{"formula": "ilmenite BiNaO₃", "xc": "SevenNet-l3i5 (machine-learned potential)", "formation energy from the elements [eV per atom]": -1.17}
{"formula": "Ca2ZrHfO6", "sg": "P4/mmm", "xc": "PBE", "elastic tensor component C33 [GPa]": 341.3, "elastic tensor component C44 [GPa]": 66.32, "isotropic Poisson ratio (VRH)": 0.268, "isotropic aggregate VP [km/s]": 7.266, "S-wave velocity of the polycrystalline material [km/s]": 4.089, "θD^el [K]": 562.2}
{"formula": "ReVS₂Te₂", "sg": "#187", "case": "(0001)-plane biaxial strain: -1.5%", "xc": "PBE+D3(BJ)", "atomic volume [Å³/atom]": 18.3}
{"formula": "ZrCrO₃", "sg": "#62", "xc": "PBE", "remark": "not the ground state", "magnetization M [μB/atom]": 0.80}
{"formula": "wurtzite ZnO", "sg": "P63mc", "observed": "electron mass = 0.24 mₑ", "xc": "TPSS", "electron effective mass [m_e]": 0.13}
{"formula": "ZrNbPb₂O₆", "sg": "#123", "xc": "r2SCAN", "atomic volume [Å³/atom]": 13.9}
{"formula": "ordered Zr₀.₅Hf₀.₅O₂", "sg": "#11", "xc": "PBEsol", "ρ [g cm⁻³]": 8.023, "average nearest-neighbor distance [Å]": 2.063, "a-axis length [Å]": 5.786, "b lattice parameter [Å]": 3.446, "c [Å]": 7.360, "conventional-cell β [deg]": 109.7}
{"formula": "ordered In₀.₅Ga₀.₅N", "sg": "#115", "xc": "PBEsol", "a-axis length [Å]": 3.337, "c [Å]": 4.784, "ρ [g cm⁻³]": 6.628, "average nearest-neighbor distance [Å]": 2.014}
{"formula": "LiBaGaF6", "sg": "P-31c", "xc": "PBE", "remark": "doubtful", "hole conductivity effective mass (directional harmonic mean) [m_e]": 3.640}
{"formula": "thortveitite (Sc₂Si₂O₇)", "observed": "volume = 11.47 Å³/atom (diffraction)", "xc": "rigid-ion Morse (force field)", "atomic volume [Å³/atom]": 11.7}
{"formula": "Co₃Mg₂O₅", "sg": "#44", "xc": "PBEsol", "magnetization M [μB/atom]": 0.90}
{"formula": "La4Mn5As8", "sg": "Amm2", "xc": "PBE", "formation energy from the elements [eV per atom]": -0.75}
{"formula": "MnTe", "sg": "#216", "case": "pressure: 3 GPa", "xc": "PW91", "magnetization M [μB/atom]": 2.41}
{"formula": "hexagonal GeSb2Te4", "sg": "R-3m", "observed": "formation enthalpy = -79.14 kJ/mol (layered tetradymite-like, 298 K, silver-saturated, extrapolated from 455-505 K, EMF of galvanic cells)", "xc": "r2SCAN", "remark": "doubtful: it includes the strain energy of another functional's geometry", "formation energy from the elements [eV per atom]": 0.04}
{"formula": "HfSiCSn", "sg": "P3m1", "case": "on the lattice of GeSiCSn", "xc": "r2SCAN", "N(EF) [states/eV per atom]": 0.498}
{"formula": "Nb₃Ti₃C₄Si₂", "sg": "#156", "xc": "SevenNet-l3i5 (machine-learned potential)", "elastic tensor component C44 [GPa]": 113.5, "isotropic Poisson ratio (VRH)": 0.282, "isotropic aggregate VP [km/s]": 7.488, "S-wave velocity of the polycrystalline material [km/s]": 4.124, "θD^el [K]": 587.1}